First-principles data

r²SCAN predicts that orthorhombic Fe6MnGe6 (space group Immm, orthorhombic) has a V/N of 13.6 Å3/atom.

PBEsol+D3(BJ) gives triclinic Ge2SnSi3C6 (space group P1, triclinic) (remark: doubtful: it includes the strain energy of another functional's geometry) a heat of formation of 0.47 eV/atom.

CHGNet 0.3.0 (machine-learned potential) predicts that N-niobium(V) oxide ((001) biaxial strain, ε = +2%) has a V/N of 15.2 Å3/atom. In the lab, unstrained Nb2O5 (C2/c) shows a volume of 11.91 Å³/atom (diffraction).

PBEsol+SOC predicts that rhombohedral TiScY2O6 (space group R-3, rhombohedral) has a magnetization M of 0.10 μB per atom.

mBEEF gives rhombohedral ZnHg2PbSe4 (space group R3m, rhombohedral) a conduction-band effective mass of 0.10 m_0.

PET-MAD-S 1.6 (machine-learned potential) predicts that ScZr2Au3Al3 (space group Amm2) has a lowest zone-centre optic mode frequency (negative when imaginary) of 81.08 1/cm.

r²SCAN+rVV10 gives Pb3Nb2HfO9 (space group P-3m1) a near-Fermi-level density of states (DOS, window half-width ≈ 0.4 eV) of 0.337 states/eV per atom.

HSE06 gives monoclinic ZrCu2Tl2Se4 (space group C2/m, monoclinic) ((001) biaxial strain, ε = +0.5%) a V/N of 23.9 Å3/atom.

PBEsol gives tetragonal VBaSe2H (space group P4/mmm, tetragonal) (remark: not the ground state) a near-Fermi-level density of states (DOS, window half-width ≈ 0.4 eV) of 0.695 states/eV per atom and a largest on-site spin moment of 1.609 Bohr magnetons.

HSE06 predicts that LiCu2TaSeS3 (space group Ima2) has a heat of formation of -0.91 eV/atom.

MACE-MPA-0 (machine-learned potential) predicts that tetragonal iron disilicide (space group I4/mmm, tetragonal) has a V/N of 11.0 Å3/atom. In the lab, FeSi2 (P4/mmm) shows a volume of 12.88 Å³/atom (diffraction).

PET-OMat-S (machine-learned potential) gives β-nickel oxalate a V/N of 10.3 Å3/atom.